First-principles data

At the HSE06 level, Tl2MgSnTe4 (space group I-42m) shows a volume per atom of 34 Å3/atom.

At the r2SCAN level, D022 vanadium trialuminide shows a bulk modulus K of 132 GPa.

At the r2SCAN level, Cu₆BaAs₂ (space group No. 123) shows a bulk modulus K of 76 GPa.

At the PBE level, Cs2SrSn4 (space group Cmcm) shows a volume per atom of 50 Å3/atom.

At the DD-r²SCANH level, ScAlO₆H₆ (space group No. 7) shows an offset of the lowest direct gap above the band gap computed with DD-r²SCANH of 0.02 eV.

According to the learned potential PET-MAD, at its own relaxed structure and not DFT's, Pt₃La₆Sb (space group No. 186) has a MLIP-relaxed volume of 30.12 Å3/atom, a MLIP formation energy (MLIP-relaxed structures) of -0.931 eV/atom and a machine-learned force field energy above the hull of competing phases at MLFF-optimised geometries of 186 meV atom⁻¹.

According to r2SCAN, HfGa₂O₅ (space group No. 63) has an E_form of -2.6 eV/atom.

According to HSE06, BaSrMo2O8 (space group C2/c) has a volume per atom of 20 Å3/atom.

At the HSE06 level, TiLa₃Sb₅ (space group No. 193) shows a calculated E_g of 0.0 eV.

At the r2SCAN level, MnLi₂Te₂ (space group No. 111) shows a crystallographic density D_x of 4.08 g/cm3 and an atomization energy per atom of 3.05 eV/atom.

At the HSE06 level, Na2Sr2W3O12 (space group P1) shows a calculated E_g of 5.8 eV.

In the lab, AuKSe2 (P4/mbm) shows a volume of 27.16 Å³/atom (diffraction). At the r2SCAN level, AuKSe₂ (space group No. 127) shows a volume per atom of 28 Å3/atom.